Within DFT (r2SCAN), cubic cobalt titanium germanide Co₂TiGe [F4̄3m] is found to have a volume of 12.9 Å³ per atom.

rhombohedral Cu₃TaTe₃S [R3m] was studied in HSEsol, where its volume equals 24.6 Å³ per atom.

Within DFT (r2SCAN), rhombohedral lithium gadolinium sulfide LiGdS₂ [R3̄m] is found to have a volume of 20.9 Å³ per atom.

Within DFT (r2SCAN), Ti5MoZn4 [P4/mmm] is found to have a volume of 15.6 Å³ per atom.

Within r²SCAN+rVV10, nitrate of potash phase IV is found to have a volume of 14.8 Å³ per atom. Experimentally, it has a volume of 15.96 Å³/atom (298 K, diffraction).

Within hybrid DFT (HSE06), wurtzite beryllium telluride is found to have a volume of 22.3 Å³ per atom.

cubic cobalt gallium germanide Co₄Ga₃Ge [Im3̄m] was studied in DFT (r2SCAN), where its volume equals 11.7 Å³ per atom.

Within DFT (r2SCAN), tetragonal zinc manganese oxide Zn₃Mn₉O₁₆ [P4̄m2] is found to have a volume of 10.8 Å³ per atom.

orthorhombic manganese vanadium oxide MnV₂O₅ [Cmcm] was studied in hybrid DFT (HSE06), where its volume equals 13.2 Å³ per atom.

carbon dioxide-III [Cmce] was studied in rev-vdW-DF2, where its volume equals 14.8 Å³ per atom. In the lab, CO2 (Pa-3) shows a volume of 14.82 Å³/atom (150 K, diffraction).

hexagonal yttrium zirconium nickel phosphide YZrNi₂P₂ [P6₃/mmc] was studied in DFT (r2SCAN), where its volume equals 15.8 Å³ per atom.

Within hybrid DFT (HSE06), monoclinic tricalcium tungstate [P2₁/c] is found to have a volume of 12.9 Å³ per atom. When it is measured, the volume is 12.91 Å³/atom (diffraction).